Q: What does LDA give for a (0001)-oriented film of Ni (~8 Å thick, outermost Ni replaced by Pd)?
A: The average nearest-neighbour interatomic distance is 2.410 Å, the thickness between the outermost atoms is 6.379 Å and the d_NN between a substituted site and the rest of the film is 2.617 Å.

Task: estimate the GGA-PBE result for a neutral K vacancy defect in KH3F4 (R-3c, rhombohedral) (periodic cell with 32 atoms).
Answer: average displacement of first-nearest-neighbor atoms away from the defect site 0.156 Å and max. displacement of host atoms 0.442 Å

Q: What does LDA give for the (100) surface of TiGaSb (Fdd2) (6.6 Å film)?
A: The WF is 4.17 eV.

Q: What does SevenNet-0 (machine-learned potential) give for N substituting for O (site 2 of 3) in thortveitite-type Cd2As2O7 (C2/m) (1 in 21)?
A: The ΔE_sub is 4.01 eV.

Q: What does GGA-PBEsol give for the (110) surface of Ru2ZnSi (P4/mmm) (6.2 Å film)?
A: The average nearest-neighbour interatomic distance is 2.484 Å, the extent of the slab's atomic coordinates along the surface normal is 4.294 Å and the separation of the closest pair of atoms is 2.428 Å.

Task: estimate the GGA-PBEsol result for Pb on the Al site (site 2 of 5) in YAl5N6 (P3m1, trigonal) (on 1 of 15 sublattice sites).
Answer: net spin magnetization integrated over the cell 0.995 μ_B and maximum spin magnetic moment on a single atom 0.174 μ_B

Task: estimate the GGA-PBEsol result for a neutral Sc vacancy defect in ScAl3O6 (R3, rhombohedral) (periodic cell with 40 atoms).
Answer: average displacement of first-nearest-neighbor atoms away from the defect site 0.118 Å and max. displacement of host atoms 0.237 Å

Task: estimate the GGA-PBE result for a (110) slab of RuCuAl2 (P4/mmm, tetragonal) (t_film = 8.6 Å).
Answer: near-Fermi-level density of states (DOS, window half-width ≈ 0.2 eV) 0.391 states/eV per atom

Q: What does GGA-PBE give for HfZrCrN3 (I4mm, tetragonal)?
A: The near-Fermi-level density of states (DOS, window half-width ≈ 0.2 eV) is 0.338 states/eV per atom, the DOS spin polarization near E_F is 5.00 %, the polycrystalline shear modulus in the Voigt-Reuss-Hill approximation is 139.0 GPa, the Hill-averaged Young's modulus is 346.1 GPa, the elastic modulus C11 is 411.2 GPa and the elastic modulus C12 is 151.5 GPa.

Q: What does r²SCAN give for a two-dimensional crystal of ordered Mo0.75W0.25STe?
A: The heat of formation is -0.52 eV per atom.

Task: estimate the GGA-PBEsol result for the (010) surface of Si2GeC (Cm) (8.6 Å film).
Answer: near-Fermi-level density of states (DOS, window half-width ≈ 0.2 eV) 0.149 states/eV per atom

Task: estimate the MACE-MPA-0 (machine-learned potential) result for Fe3PtPdNi (Amm2, orthorhombic).
Answer: lowest ω_opt(Γ) (< 0 if imaginary) 103.7 cm-1

Q: What does GGA-PBEsol give for N on the Se site in Cd2ZnSeTe2 (P3m1, trigonal) (on 1 of 4 sublattice sites)?
A: The ΔE_sub is 3.14 eV.

Task: estimate the GGA-PBE result for Cu on the Zn site in ordered Mg0.8Zn0.2O (R-3m, rhombohedral) (on 1 of 4 sublattice sites).
Answer: net spin magnetization integrated over the cell 1 μ_B and maximum spin magnetic moment on a single atom 0.613 μ_B

Q: What does GGA-PBE give for a neutral Zn vacancy defect (site 1 of 4) in MgZn2S3 (Cm, monoclinic) (periodic cell with 36 atoms)?
A: The average displacement of first-nearest-neighbor atoms away from the defect site is 0.066 Å and the max. displacement of host atoms is 0.127 Å.

Task: estimate the GGA-PBEsol result for a neutral O vacancy defect (next to 1 Cr and 2 Mn) in CrMnO4 (Cmmm, orthorhombic) (periodic cell with 24 atoms).
Answer: average displacement of first-nearest-neighbor atoms away from the defect site 0.171 Å and max. displacement of host atoms 0.272 Å

Q: What does GGA-PBE give for Nb2O5 (Pmmn, orthorhombic)?
A: The average volume per atom is 14.3 Å3/atom.
Experiment gives Nb2O5 (C2/c) a volume of 11.91 Å³/atom (diffraction).

Task: estimate the GGA-PBEsol result for the (11-20) surface of InGaP2 (P3m1) (10.0 Å film).
Answer: CBM depth below vacuum 3.96 eV

Task: estimate the r²SCAN result for zinc-blende InSb (F-43m) (remark: doubtful: the gap is so narrow that the bands may be crossed or inverted).
Answer: calculated energy gap 0.02 eV
Experimentally, it has a band gap of 0.17 eV (zincblende, 300 K).

Q: What does GGA-PBE give for Cu on the Cd site (site 1 of 3) in ordered Cd0.5Zn0.5O (P3m1, trigonal) (on 1 of 9 sublattice sites)?
A: The lattice parameter along the a axis is 3.421 Å, the c is 16.97 Å, the average nearest-neighbor distance at the 4-coordinate dopant site is 1.986 Å and the change in average atomic volume is -2.059 %.

Q: What does r²SCAN+D3(BJ)-ATM give for N on the O site in Ba2LaSbO6 (R-3, rhombohedral) (on 1 of 24 sublattice sites)?
A: The net spin magnetization integrated over the cell is 1 μ_B and the maximum spin magnetic moment on a single atom is 0.643 μ_B.

Task: estimate the revPBE+D3 result for a neutral Te vacancy defect (site 2 of 4) in Cd3SeTe2 (P3m1, trigonal) (pure-element reservoirs, 36-atom supercell).
Answer: formation energy E_f 1.98 eV

Task: estimate the MS2 result for a (001) slab of rock salt TaC (t_film = 6.7 Å) (remark: doubtful: it includes the strain energy of another functional's geometry).
Answer: γ_surf 1.75 J/m^2
Experimentally, TaC (phase not stated) has a mean surface energy of 1.29 J/m² (1373 K).

Task: estimate the GGA-PBEsol result for a (100)-oriented film of Pt2NiTe3 (thickness: approx. 8 Å, indexing: ordered cell).
Answer: WF 4.79 eV